First-principles data

[WC] Li2InBS4 [I-4] (remark: without LO-TO splitting): ω_max(Γ) = 641 cm^-1
[GGA-PBEsol] CeAg2Ga [Fm-3m] (remark: without LO-TO splitting): ω_max(Γ) = 145 cm^-1
[HISS] BiPtLaO6 [P312] (remark: without LO-TO splitting): ω_max(Γ) = 696 cm^-1
[GGA-PBEsol] CuRhTe4 [P2/m], +0.8% axial strain in the [100] direction (remark: without LO-TO splitting): ω_max(Γ) = 215 cm^-1
[PET-OMat-S+D3(BJ) (machine-learned potential)] HfS3 [P2_1/m] (remark: without LO-TO splitting): ω_max(Γ) = 520 cm^-1; vs experiment: highest zone-centre phonon = 525 cm⁻¹ (Bu diatomic S-S stretch, infrared transmission)
[r2SCAN meta-GGA] Heusler SnRu2Zr (remark: without LO-TO splitting): ω_max(Γ) = 214 cm^-1
[HSE06+D3(BJ)] AgAuCl4 [C2/c], +2% biaxial strain in the (001) plane, other dimensions held (remark: without LO-TO splitting): ω_max(Γ) = 362 cm^-1
[rev-vdW-DF2] ZnHfSc2 [P4/mmm] (remark: without LO-TO splitting): ω_max(Γ) = 200 cm^-1
[BEEF-vdW] Ti3Ir2NiAl3 [P-62m] (remark: without LO-TO splitting): ω_max(Γ) = 362 cm^-1
[r2SCAN meta-GGA] Al4InP2N3 [R3m] (remark: without LO-TO splitting): ω_max(Γ) = 764 cm^-1
[r2SCAN meta-GGA] Pt2MnSc [I4/mmm] (remark: without LO-TO splitting): ω_max(Γ) = 272 cm^-1
[rVV10] WZnSe4 [C2/c], at 1.5 GPa (remark: without LO-TO splitting): ω_max(Γ) = 260 cm^-1
[r2SCAN meta-GGA] hcp Ru, +1.5% axial strain in the [0001] direction (remark: without LO-TO splitting): ω_max(Γ) = 236 cm^-1
[PET-OMat-S (machine-learned potential)] ordered Zr0.5Ti0.5GeO4 [Immm], at 5 GPa (remark: without LO-TO splitting): ω_max(Γ) = 808 cm^-1
[r2SCAN meta-GGA] velikite (SnHgCu2S4), under biaxial strain of -0.75% in the (001) plane (remark: without LO-TO splitting): ω_max(Γ) = 346 cm^-1
[GGA-PBEsol] LiS [P-1] (remark: without LO-TO splitting): ω_max(Γ) = 436 cm^-1
[PET-MAD-S 1.6+D3(BJ) (machine-learned potential)] ScInTe3 [P21/m] (remark: without LO-TO splitting): ω_max(Γ) = 248 cm^-1
[MACE-MPA-0 (machine-learned potential)] karelianite (V2O3) (remark: doubtful: it relaxed to a cell whose proportions differ from the given one's by over 8%; without LO-TO splitting): ω_max(Γ) = 643 cm^-1
[r2SCAN meta-GGA] NbHfAgO5 [C2/c] (remark: without LO-TO splitting): ω_max(Γ) = 912 cm^-1
[DFT-LDA] rock-salt GaN [Fm-3m], +3% biaxial strain in the (110) plane (remark: without LO-TO splitting): ω_max(Γ) = 223 cm^-1; vs experiment: unstrained GaN (F-43m): highest zone-centre phonon = 552 cm⁻¹
[GGA-PBEsol] Li3LaBi2 [P-3m1] (remark: without LO-TO splitting): ω_max(Γ) = 358 cm^-1
[r2SCAN meta-GGA] Cs3TaO2S2 [Imm2] (remark: without LO-TO splitting): ω_max(Γ) = 840 cm^-1
[GGA-PBEsol] TiTa2V3C3 [P3m1] (remark: without LO-TO splitting): ω_max(Γ) = 678 cm^-1
[GGA-PBEsol] Y3O4I [P4/mmm] (remark: without LO-TO splitting): ω_max(Γ) = 548 cm^-1